Crystal  Space group  Case  measured  Method  Remark  Result
Sc2Zr3N4  R-3m  no spin  -  DFT-r2SCAN  -  calculated Eg 0.00 eV
Nb3Ni2Si (niobium nickel silicide)  Fd-3m  (331) slab, spin-unpolarized  -  DFT-r2SCAN  -  surface formation energy 2.69 J/m^2
Fe-Co-Ga compound FeCo5Ga4  P4/mmm  -  -  DFT-r2SCAN  -  magnetic moment 0.50 μB per atom
alpha-Hf  -  -  -  DFT-r2SCAN  −4.03 eV and −3.24 eV on other faces  adsorption energy E_ads of O at the r2SCAN level -3.88 eV
CdZn4S5 (cadmium zinc sulfide)  I-4  -  -  DFT-r2SCAN  -  magnetic moment 0.00 μB per atom
CaCdO2 (calcium cadmium oxide)  Pnma  spin-unpolarized  -  DFT-r2SCAN  -  density ρ 5.71 g/cm3; cohesive energy per atom 4.40 eV/atom
In2SnSe (indium tin selenide)  I-42d  -  -  r2SCAN+rVV10  71% if the elements aren't told apart  surface area fraction of the dominant form on the equilibrium crystal shape 41 %
WB4  P63/mmc  (10-11) surface  -  DFT-r2SCAN  -  surface formation energy 3.05 J/m^2
Bi7GaTi16O44 (bismuth gallium titanium oxide)  P1  -  -  r2SCANh  -  calculated Eg 3.46 eV
CdZn2Te2S  Cmc2_1  -  -  r2SCAN+rVV10  -  volume per atom 26.9 A^3/atom
CdZn7S8 (cadmium zinc sulfide)  F-43m  -  -  DFT-r2SCAN  -  magnetic moment 0.00 μB per atom
trigonal YOF  -  -  -  DFT-r2SCAN  -  magnetic moment 0.00 μB per atom
KSb2Se4  P-1  -  -  a fit to the RPA's screening (on r2SCAN's bands)  -  range-separation parameter μ 1.16 Å⁻¹
TiReB (titanium rhenium boride)  Cmcm  -  -  r2SCAN+rVV10  -  bulk elastic modulus 292 GPa
AgCu2SbTe4  I-42m  sulfur at an interstitial site  -  r2SCAN+rVV10  -  excess volume of the cell with one added S atom over the pristine cell 20.6 Å³; net cell magnetic moment change ΔM for one added S atom 0.00 Bohr magnetons
Mg2Al2Se3S2  P-3m1  chromium atom occupying an aluminum lattice site  -  the study of a defect in HSE06 (in r2SCAN+rVV10's lattice)  -  EA − E_VBM of the defect (HSE06) 0.38 eV; deepest defect level from the nearest band edge (HSE06) 0.39 eV
SrZrO3 (strontium zirconium oxide)  Pnma  -  -  r2SCAN+rVV10  -  DOS effective mass of electrons mde 0.86 m_0; hole DOS mass 12.45 m_0; closest approach in energy of the next band to the lowest conduction band in the vicinity of the CBM 0.03 eV; electron effective mass in the lightest direction 0.58 m_0; heaviest principal electron mass 1.01 m_0; absolute CBM offset between spin channels 0.00 eV
AgMg2AlSe4  I-42m  -  -  r2SCAN+rVV10  -  shear modulus of elasticity 17 GPa; E 47 GPa
LuFe10Si2 (lutetium iron silicide)  C2/m  -  -  DFT-r2SCAN  -  volume per atom 12.7 A^3/atom
orthorhombic Sc2W3O12  -  spin-unpolarized  Sc2W3O12 (Pbcn): density = 4440 kg/m³  DFT-r2SCAN  -  density ρ 4.43 g/cm3; cohesive energy per atom 6.68 eV/atom
MoN2 (molybdenum nitride)  P-6m2  helium at an interstitial site  -  DFT-r2SCAN  -  net cell magnetic moment change ΔM for one added He atom 0.00 Bohr magnetons
Hf5Pb3B  P63/mcm  (0001) surface  -  DFT-r2SCAN  -  surface formation energy 1.53 J/m^2
Ruddlesden-Popper Sr2TiO4  I4/mmm  -  band gap = 3.5 eV (powder, UV-Vis against BaSO4), density = 4.7 g/cm³  PBE0  -  calculated min. direct gap 4.50 eV; calculated Eg (with SOC) 4.31 eV; density ρ 5.05 g/cm3; decomposition energy (negative if stable) -11 meV per atom
SrZnO2 (strontium zinc oxide)  P3_121  -  SrZnO2 (Pnma): band gap = 3.95 eV (nanostructure, optical absorption edge)  DFT-HSE06  -  calculated Eg 3.86 eV